Calculated properties

tetragonal Hf<sub>2</sub>ZrBa<sub>3</sub>O<sub>9</sub> [P4/mmm], lattice parameters set to Ba<sub>3</sub>ZrTi<sub>2</sub>O<sub>9</sub> values; DFT (r2SCAN); theoretical minimum vertical band gap: 4.078 eV
trigonal Re<sub>2</sub>Ta<sub>2</sub>SeTe<sub>7</sub> [P3m1], under 3 GPa; DFT (r2SCAN); mean density of states in a window of roughly ±0.4 eV centred on E<sub>F</sub>: 0.669 states/eV per atom
rhombohedral RuMgAs<sub>2</sub> [R3m]; rev-vdW-DF2; theoretical VBM–CBM gap: 0.00 eV
rhombohedral Ca<sub>2</sub>NCl [R-3m], uniaxial strain ε = -3% along [0001]; PBE+D3(BJ); volume: 18.3 Å³ per atom
tetragonal SiIn [I-4m2]; DFT-PBE; theoretical density: 5.535 g cm⁻³; ⟨d<sub>NN</sub>⟩: 2.792 Å; cell length a: 5.385 Å; cell length c: 2.957 Å; average nearest-neighbor distance at the 6-coordinate In site: 2.847 Å
orthorhombic NbTaHfN<sub>3</sub> [Imm2], under 16 GPa; DFT-PBEsol; volume: 10.3 Å³ per atom
orthorhombic SnCs<sub>2</sub>Br<sub>3</sub>I<sub>3</sub> [Fmm2], under biaxial strain of +2.25% in the (001) plane, other dimensions fixed; DFT-PBE; total energy per atom referenced to zero strain: 1.823 meV/atom; average in-plane stress (tensile positive): 0.297 GPa
trigonal InLiS<sub>2</sub> [P3m1]; MACE-MPA-0 (machine-learned potential); bulk modulus B<sub>0</sub>: 34 GPa
NbO2 [I41/a], -0.8% uniaxial strain along [001]; DFT-PBEsol; total energy per atom referenced to zero strain: 0.698 meV/atom; stress along the uniaxial loading direction (positive for tension): -2.300 GPa
GeSnS2Se2, sheet, -1.2% uniaxial strain along a shortest lattice vector; DFT (LDA) (remark: doubtful: the gap is so narrow that the bands may be inverted); effective mass of electrons: 0.36 m_0
rhombohedral TiBaO<sub>3</sub>, +1.6% isotropic strain within the (0001) plane; DFT-PBE; volume: 13.9 Å³ per atom; vs measured: unstrained TiBaO3 (R3m): volume 12.83 Å³/atom (diffraction)
zinc-blende HgTe; DFT (r2SCAN); volume: 35.5 Å³ per atom; vs measured: volume 33.50 Å³/atom (diffraction)
orthorhombic AlGaInN<sub>3</sub> [Cmc2<sub>1</sub>], under biaxial strain of +1.5% in the (010) plane, other dimensions fixed; DFT-PBEsol; effective mass of electrons: 0.15 m_0
delafossite AlAuO<sub>2</sub> [R-3m]; DFT-PBE; volume: 11.3 Å³ per atom
hexagonal MoLaGe<sub>3</sub> [P6<sub>3</sub>/mmc], lattice parameters set to LaCrGe<sub>3</sub> values; DFT-PBEsol; mean density of states in a window of roughly ±0.2 eV centred on E<sub>F</sub>: 0.376 states/eV per atom
trigonal Hg<sub>2</sub>SSe [P3m1]; DFT-PBEsol; volume: 27.3 Å³ per atom
orthorhombic SbSBr [Pnma], +2% isotropic strain within the (010) plane; HSE06@PBE; theoretical minimum vertical band gap: 2.557 eV; vs measured: unstrained SbSBr (SbSI type, Pnma): band gap 2.22 eV
hexagonal WSSe [P-6m2]; DFT (LDA) (remark: doubtful: it includes the strain energy of another functional's geometry); E<sub>form</sub>: -0.81 eV/atom
trigonal K<sub>3</sub>Cl<sub>2</sub>Br [P-3m1], +1% isotropic strain within the (0001) plane; PBE0; theoretical minimum vertical band gap: 6.771 eV
tetragonal NbP [I4<sub>1</sub>md], +1.5% isotropic strain within the (100) plane; DFT-PBE; wavenumber of the lowest-lying optical phonon at the Brillouin zone centre (negative if imaginary): 175.5 cm⁻¹
Ca2CuO2Cl2 [I4/mmm], +2% biaxial strain in the (001) plane, other dimensions held; DFT (LDA); ⟨d<sub>NN</sub>⟩: 2.293 Å; distance from copper to the closest atom in its first coordination shell: 1.929 Å; first-shell Cu bond distance (max.): 1.929 Å
Zn2Fe2Ta2O9 [C2]; DFT (r2SCAN); largest local magnetic moment (spin contribution): 3.650 μB
InGaO3 [R3c]; DFT-PBEsol; direction-averaged hole mass m<sub>h</sub> (harmonic mean): 1.507 m_0
orthorhombic CrTlF<sub>5</sub> [Pmn2<sub>1</sub>]; DFT (r2SCAN); net magnetization: 0.00 μ_B/atom